DFT results

IrCoAl4 in Cmmm was studied in GGA-PBEsol, where its density of states within about 0.2 eV of the Fermi energy equals 0.424 states/eV per atom.
BaLaCrO₄ in Cmcm was studied in r2SCAN meta-GGA, where its magnetic moment equals 0.0 Bohr magnetons per atom.
HfMnGa2 in Cmmm (on the lattice of TiMnGa2) was studied in GGA-PBE, where its magnetic moment equals 0.5 Bohr magnetons per atom.
ordered In₀.₅Ga₀.₅P₀.₅Sb₀.₅ in R3m (pressure: 3 GPa) was studied in optB88-vdW, where its theoretical band-gap energy equals 0.0 eV.
Within DFT-LDA, WSSe in P3̄m1 is found to have a polycrystalline shear modulus in the Voigt-Reuss-Hill approximation of 51.67 GPa, a Young's modulus (Voigt–Reuss–Hill average) of 123.5 GPa, a C11 of 242.9 GPa, a C12 of 52.16 GPa and a C13 of 16.09 GPa.
Within r2SCAN meta-GGA, ordered Ta₀.₅Nb₀.₅C in P6̄m2 is found to have a density of states within about 0.2 eV of the Fermi energy of 0.425 states/eV per atom and a mean magnitude of the group velocity on the Fermi surface of 6.252 10⁵ m/s.
Within GGA-PBEsol, GeSi₂O₆ in C2 (+3% (001) biaxial strain, out-of-plane dimension fixed) is found to have a strain-induced change in total energy of 4.475 meV per atom and an average in-plane stress (tensile positive) of 2.158 GPa.
Within rev-vdW-DF2, Janus PtSSe (ordered P3m1 structure with 50% unlike-atom pairs) (remark: doubtful: it includes the strain energy of another functional's geometry) is found to have a total energy with respect to the P3̄m1 configuration with 25% unlike-atom pairs of -9.139 meV per atom.
ordered InP₀.₁₂₅As₀.₈₇₅ in I4̄2m (+1.5% (110) biaxial strain, out-of-plane dimension fixed) was studied in MACE-MPA-0 (machine-learned potential), where its strain-induced change in total energy equals 5.018 meV per atom and its average in-plane stress (tensile positive) equals 1.770 GPa.
Within GGA-PBEsol, Sn₅Ge₇ in C2 (+1.5% biaxial strain parallel to (010)) is found to have a strain-induced change in total energy of 2.297 meV per atom and an average in-plane stress (tensile positive) of 1.116 GPa.
Within GGA-PBEsol, vacancy-ordered double perovskite potassium hexabromostannate(IV) in Fm3̄m (+1.6% (001) biaxial strain, out-of-plane dimension fixed) is found to have a strain-induced change in total energy of 1.188 meV per atom and an average in-plane stress (tensile positive) of 0.434 GPa.
lanthanum yttriate (LaYO₃) in P3̄m1 was studied in GGA-PBEsol, where its me* equals 1.03 m_0.
2H-AlCuO₂ (pressure: 3 GPa) was studied in GGA-PBE, where its lattice parameter a equals 2.861 Å, its unit-cell parameter c equals 11.38 Å, its mass density equals 5.047 g cm⁻³, its average nearest-neighbor distance equals 1.885 Å and its Al-site bond length averaged over the 6 nearest neighbours equals 1.915 Å. As measured, AlCuO2 (P63/mmc) at ambient pressure has a = 2.863, c = 11.314 Å. As measured, AlCuO2 (rhombohedral, R-3m) at ambient pressure has a density of 5.104 g/cm³ (X-ray).
quartz (silicon(IV) oxide) in P3₂21 was studied in non-SCC DFTB (tight binding), where its C44 equals 46.61 GPa, its ν_VRH equals 0.018, its vL (polycrystal) equals 5.133 km s⁻¹, its S-wave velocity of the polycrystalline material equals 3.597 km s⁻¹ and its Debye characteristic temperature from elastic data equals 503.7 K. Measurements on it find a C44 of 58 GPa (α quartz, single crystal), a Poisson's ratio of 0.077 (quartz), a longitudinal speed of sound of 5.8 km/s (quartz), a transverse speed of sound of 4.05 km/s (from the elastic constants, on a single crystal) and a Debye temperature of 567 K (from elastic constants, from Voigt-Reuss-Hill speeds of measured elastic constants).
Within DFT-LDA, scandium(III) nitride (ScN) in P6₃/mmc (+1.5% biaxial strain parallel to (0001)) (remark: doubtful: the gap is so narrow that the bands may be inverted) is found to have a hole effective mass mh* harmonically averaged over directions of 0.339 m_0.
Within r2SCAN meta-GGA, Ta2MoTiSi4 in Pmm2 is found to have a density of states within about 0.2 eV of the Fermi energy of 0.405 states/eV per atom.
Within DFT-LDA, CoAuZn₃ in P3m1 is found to have a mass density of 10.43 g cm⁻³, an average nearest-neighbor distance of 2.426 Å, a lattice parameter a of 4.065 Å, a unit-cell parameter c of 5.032 Å and a Zn-site bond distance averaged over the first neighbor shell of 2.603 Å.
Within DFT-LDA, Ir2PtCoSi4 in Pm is found to have a mean atomic volume of 13 A^3/atom.
Au₃Ag₂Cu₂In₂ in P3m1 was studied in MACE-MPA-0 (machine-learned potential), where its C11 equals 137.3 GPa, its C12 equals 94.71 GPa, its C13 equals 72.55 GPa, its C33 equals 140.1 GPa and its C44 equals 7.22 GPa.
FeOCl-type zirconium nitride iodide was studied in PBE+D3(BJ) (remark: doubtful), where its static k value equals 17.
SnBi2Te4 in I-4m2 (on the lattice of GeBi2Te4) was studied in GGA-PBE, where its theoretical band-gap energy equals 0.0 eV.
Within GGA-PBE, Ta₄WVC₆ in P3m1 (-2.4% biaxial strain parallel to (0001)) is found to have a lattice parameter a of 3.053 Å, a unit-cell parameter c of 15.50 Å, a mass density of 13.68 g cm⁻³, an average nearest-neighbor distance of 2.174 Å, a minimum distance from V to its nearest neighbors of 2.118 Å and a d_max from V to its first coordination shell of 2.123 Å.
Within GGA-PBEsol, Ta₅CN₄ in R3̄m (pressure: 3 GPa) is found to have a lattice parameter a of 3.103 Å, a unit-cell parameter c of 37.88 Å, a mass density of 15.34 g cm⁻³ and an average nearest-neighbor distance of 2.177 Å.
4H-carborundum in P6₃mc (-0.75% biaxial strain parallel to (0001)) was studied in Vashishta (force field), where its strain-induced change in total energy equals 1.634 meV per atom and its average in-plane stress (tensile positive) equals -3.491 GPa.